First-principles data

## ordered MnS0.8Se0.2 (space group Cm, monoclinic)
DFT (PBEsol) results
mean distance from the Mn site to its 4 nearest neighbours: 2.403 Å

## Ge6Se5Te (space group Cm, monoclinic), [001] axis strained uniaxially by +2.4%
DFT (PBEsol) results
volume: 22.5 Å³/atom

## lithium osmate (space group R-3c, rhombohedral), biaxially strained by -0.75% in the (0001) plane
DFT (PBEsol) results
density of states within about 0.2 eV of the Fermi level: 0.555 states/eV per atom
energy relative to the unstrained cell: 1.044 meV/atom
mean in-plane stress, positive in tension: -2.253 GPa

## cubic LaAlO3 (space group Pm-3m), -1% uniaxial strain along [001]
DFT (PBEsol) results
energy relative to the unstrained cell: 1.045 meV/atom
uniaxial stress, positive in tension: -3.092 GPa

## intermetallic Cd2Bi (space group P63/mmc, hexagonal)
PET-OMAD-S (machine-learned potential) results
lowest optical phonon at the zone centre (negative if imaginary): 22.82 cm⁻¹

## calcium indium antimonide Ca3In2Sb4 (space group Pnnm, orthorhombic)
DFT (PBEsol) results
density: 5.160 g/cm³
mean distance to the nearest neighbour: 2.952 Å
lattice constant a: 6.777 Å
lattice constant b: 16.84 Å
lattice constant c: 4.721 Å
mean distance from the Sb site to its first shell of neighbours: 3.119 Å

## CdZn3O4 (space group P3m1)
HSE06@PBE results
calculated smallest direct gap: 1.729 eV
measured: CdZn3O4 (alloy, P63mc): band gap 2.46 eV (film, near-band-edge luminescence)

## cobalt nickel silicide Co3Ni2Si10 (space group C2/m, monoclinic), biaxially strained by -1.2% in the (001) plane
DFT (PBE) results
density of states within about 0.4 eV of the Fermi level: 0.220 states/eV per atom
energy relative to the unstrained cell: 2.943 meV/atom
mean in-plane stress, positive in tension: -3.134 GPa

## strontium titanium tin oxide Sr2TiSnO6 (space group I4/m, tetragonal), [001] axis strained uniaxially by +0.8%
CHGNet 0.3.0+D3(BJ) (machine-learned potential) results
energy relative to the unstrained cell: 0.541 meV/atom
uniaxial stress, positive in tension: 1.613 GPa

## CdS5SeZn5 (space group P3m1, trigonal), biaxially strained by -1% in the (11-20) plane
PBE+D3 results
energy relative to the unstrained cell: 1.600 meV/atom
mean in-plane stress, positive in tension: -1.241 GPa

## CrSe2 (space group P63/mmc), +2% biaxial strain in the (0001) plane
rev-vdW-DF2 results
remark: without LO-TO splitting
highest zone-center phonon: 387 cm-1

## alpha-aluminum fluoride (space group R-3c, rhombohedral), applied [1-100]–[11-20] shear of +2.25%
HSE06@PBE results
calculated band gap: 10.22 eV
measured: unstrained AlF3 (R-3c): band gap 11.0 eV (approximate value)